Simulation summary

When Ir (Fm-3m) is measured, the volume is 14.15 Å³/atom (diffraction). According to rSCAN, Ir has an atomic volume of 14.3 Å³/atom. At the HSE06 level, a sheet of ZrNBr (two layers, turned 180°, Br over N) shows an ionization potential of 6.84 eV. At the PBEsol level, ordered AlAs0.5P0.5 [P-4m2, No. 115] ((4+4) SL) shows a calculated band-gap energy of 1.21 eV. At the vdW-DF2 level, an atomically thin sheet of YCl (bilayer, 180° twist, Cl on top of Y) shows an electron work function of 4.98 eV. At the PBEsol level, SnSiGe2 [P3m1] shows an atomic volume of 24.9 Å³/atom. According to GW (G₀W₀@PBE), Pb2ZrTiO6 [P4mm, No. 99] ((1+1) SL) has a calculated band-gap energy of 2.97 eV. According to MACE-MPA-0 (machine-learned potential), Sc2ZrAs2Se2 [Pmmm, No. 47] has a B_0 of 76 GPa. At the PBEsol level, ordered In0.5Al0.5N [Pmc21, No. 26] shows an atomic volume of 12.8 Å³/atom. At the HSE06@PBE level, In2GaAlAs2P2 [Pmm2, No. 25] ((2+2) SL) shows a calculated band-gap energy of 1.22 eV. According to PET-MAD-S 1.6+D3(BJ) (machine-learned potential), Mg2RbAgF6 [P4/mmm] (1 + 1 superlattice) has an atomic volume of 12.4 Å³/atom. At the SCAN level, NbVW2Ge4Si4 [Pmmm, No. 47] ((1+1) SL) shows a density of states within about 0.4 eV of the Fermi energy of 0.305 states/eV per atom. According to HSEsol, an atomically thin sheet of PtSe2 (parallel-stacked bilayer with Se directly above non-interfacial Se) has an electron affinity χ of 4.62 eV. At the PBE+D3(BJ) level, NbWS2Se2 [Pm, No. 6] ((1+1) SL) shows an atomic volume of 19.1 Å³/atom. According to PBE, MgScAu6 [P-6m2, No. 187] ((1+1) SL) has a density of states within about 0.4 eV of the Fermi energy of 0.413 states/eV per atom. At the PBEsol level, SrPtAl [P-6m2] shows a formation energy of -0.75 eV/atom. At the LDA level, Hf3CN [R32] shows a density of states within about 0.4 eV of the Fermi energy of 0.557 states/eV per atom. According to optB88-vdW, a sheet of PbTl2GeTe2 (remark: doubtful) has an electron work function of 5.39 eV. According to SevenNet-0 (machine-learned potential), CoNiP2 [P-3m1] has a G_VRH of 37.50 GPa, a modulus of elasticity (Hill average) of 106.2 GPa, an elastic stiffness coefficient c11 of 305.4 GPa, an elastic stiffness coefficient c12 of 258.7 GPa, an elastic stiffness coefficient c13 of 154.8 GPa and an elastic stiffness coefficient c33 of 234.1 GPa. According to SevenNet-l3i5 (machine-learned potential), Sc2TaNbRu2Fe2 [P4mm, No. 99] ((1+1) SL) has an elastic stiffness coefficient c44 of 41.60 GPa. In the lab, AgCl (Fm-3m) shows an electron mass of 0.302 m_e. At the r2SCAN+D3(BJ) level, rock-salt AgCl [Fm-3m, No. 225] shows an electron effective mass of 0.28 m₀. According to PET-MAD-S 1.6 (machine-learned potential), In4AlGaAs4Sb2 [P3m1, No. 156] ((1+1) SL) has a B_0 of 53 GPa. Measurements on HfSiO4 (I41/amd) find a volume of 10.73 Å³/atom (diffraction). According to SevenNet-l3i5 (machine-learned potential), HfSiO4 [F-43m, No. 216] has an atomic volume of 23.4 Å³/atom. At the r²SCAN level, InAl2As2P [P3m1] shows a lattice parameter along the a axis of 4.069 Å, a lattice parameter c of 9.959 Å, a mass density of 4.065 g/cc, a mean distance to the closest neighbouring atom of 2.439 Å and an average nearest-neighbor distance around P (CN = 4) of 2.481 Å. At the r2SCAN+D3(BJ) level, a sheet of SnSeTe (two layers, parallel, Te over Te) shows a calculated band-gap energy of 0.00 eV.